Computed values

Crystal	Symmetry	System	measured	Method	Result
monoclinic FeWO<sub>4</sub>	P2/c	-	bulk modulus = 136 GPa (powder, high-pressure XRD to 20 GPa)	r2SCAN meta-GGA	B<sub>0</sub> 135 GPa
tetragonal BaLa<sub>5</sub>In<sub>2</sub>	P4/mmm	spin-orbit: if heavy	-	linear response in r²SCAN	r2SCAN electron-phonon coupling constant λ including any spin-orbit correction 2.83
hexagonal OsTc<sub>7</sub>N<sub>4</sub>	P6<sub>3</sub>/mmc	(0001) face	-	r2SCAN meta-GGA	surface energy 1.80 J/m^2
orthorhombic Cu<sub>3</sub>NbTe<sub>2</sub>S<sub>2</sub>	Cmm2	-	-	r²SCAN with the gap of HSE06, with independent particles	maximum principal index of refraction at λ = 1310 nm 3.05